Within HISS, a sheet of ordered BiSbS₁.₅Se₁.₅ (Pmc2₁, No. 26) (2 layers) is found to have a calculated smallest direct gap of 1.930 eV.
Within DFT-PBEsol, a (0001) film of Br₃La (about 11 Å thick, with I for the outermost Br) is found to have a calculated smallest direct gap of 2.556 eV.
the (010) CdKSnTe₄Tl surface (I222, No. 23) (8.4 Å film) was studied in hybrid DFT (HSE06), where its calculated smallest direct gap equals 2.228 eV.
the (110) antifluorite ORb₂ surface (19.0 Å film) was studied in DFT-PBEsol, where its calculated smallest direct gap equals 1.040 eV.
ordered Mg₀.₅Cd₀.₅Se₀.₅Te₀.₅ (R3m, No. 160) was studied in hybrid DFT (HSE06), where its calculated smallest direct gap equals 1.811 eV and its hole mass (harmonic mean over directions) equals 0.312 m_e.
Within HSEsol, HgGe2S2 (R-3m) is found to have a calculated smallest direct gap of 0.992 eV.
Within DFT (r2SCAN), the (010) surface of Y4SnTe4 (C2/m) (4.3 Å film) is found to have a calculated smallest direct gap of 0.629 eV.
the (112̄0) ordered Cd₀.₆Hg₀.₄S₀.₂Te₀.₈ surface (R3m, No. 160) (4.5 Å film) was studied in DFT (LDA), where its calculated smallest direct gap equals 1.800 eV.
A sheet of HfSnPtS6 (P312) (4 layers) was studied in HISS (remark: doubtful: the cell may not be fully relaxed), where its calculated smallest direct gap equals 2.816 eV.
A sheet of AlSCl (P3m1) (2 layers) was studied in HSE06+D3, where its calculated smallest direct gap equals 3.627 eV.
Within HSE12+SOC, the (010) HIOSr surface (Pnma, No. 62) (4.2 Å film) is found to have a calculated smallest direct gap of 5.143 eV.
Within rVV10, a sheet of Hf₂S₆Sn (P3̄1m, No. 162) (3 layers) is found to have a calculated smallest direct gap of 0.856 eV.
the (010) Cd₃Se₂Te surface (Fdd2, No. 43) (19.8 Å film) was studied in hybrid DFT (HSE06), where its calculated smallest direct gap equals 1.754 eV.
the (001) BiLuO₄ surface (P2/c, No. 13) (8.1 Å film) was studied in DFT-PBEsol, where its calculated smallest direct gap equals 1.047 eV.
The (010) surface of K2Ti2O5 (C2/m) (5.7 Å film) was studied in r²SCAN+D3(BJ)-ATM, where its calculated smallest direct gap equals 4.143 eV.
Within HSEsol, the (100) Cs₂GeI₄ surface (I4/mmm, No. 139) (5.8 Å film) is found to have a calculated smallest direct gap of 2.180 eV.
The (110) surface of rutile MgF2 (P42/mnm) (16.4 Å film) was studied in hybrid DFT (HSE06), where its calculated smallest direct gap equals 8.260 eV. Measurements on bulk MgF2 (P42/mnm) find a band gap of 12.4 eV (reflectance).
Within SOGGA, the (100) AlGa₂NP₂ surface (I4̄m2, No. 119) (3.6 Å film) is found to have a calculated smallest direct gap of 1.145 eV.
Within BLYP, the (100) surface of Cs2AuBr7 (I4/mmm) (4.0 Å film) is found to have a calculated smallest direct gap of 0.282 eV.
Within HISS, the (100) Bi₂Ca₂Cd surface (Cmc2₁, No. 36) (9.5 Å film) is found to have a calculated smallest direct gap of 0.795 eV.
Ca₂GeP₂ (Cmc2₁, No. 36) was studied in mTASK, where its calculated smallest direct gap equals 1.258 eV.
Within rev-vdW-DF2, a sheet of AsSSi (P1̄, No. 2) (1 layer) is found to have a calculated smallest direct gap of 2.159 eV.
Within hybrid DFT (HSE06), the (11-20) surface of Mg2Zn3S3Te2 (R3m) (4.1 Å film) is found to have a calculated smallest direct gap of 3.900 eV.
AsGaSiTe (P3m1, No. 156) was studied in rev-vdW-DF2, where its calculated smallest direct gap equals 0.220 eV.
Within HLE17, the (112̄0) Al₄AsN₂P surface (P3m1, No. 156) (7.0 Å film) is found to have a calculated smallest direct gap of 2.077 eV.
A (001) film of RbNaMgO2 (about 9 Å thick (on the ordered crystal's own axes)) was studied in HSEsol+SOC, where its calculated smallest direct gap equals 2.920 eV.
SnGeSeTe (Cc) was studied in hybrid DFT (HSE06), where its calculated smallest direct gap equals 0.300 eV.
the (010) Cd₂ORb₂Se₂ surface (C2/m, No. 12) (8.5 Å film) was studied in hybrid DFT (HSE06), where its calculated smallest direct gap equals 2.382 eV.
Within DFT-PBEsol, the (100) NiRb₂Sb₂ surface (Cmcm, No. 63) (14.7 Å film) is found to have a calculated smallest direct gap of 0.169 eV.
The (110) surface of SrScCuSSe2 (Cmcm) (7.5 Å film) was studied in hybrid DFT (HSE06), where its calculated smallest direct gap equals 2.533 eV.
Within HSE06+D3(BJ), ReS₄W (P1̄, No. 2) is found to have a calculated smallest direct gap of 0.748 eV.
the (010) MgO₂Sn surface (Ama2, No. 40) (9.3 Å film) was studied in hybrid DFT (HSE06), where its calculated smallest direct gap equals 2.612 eV.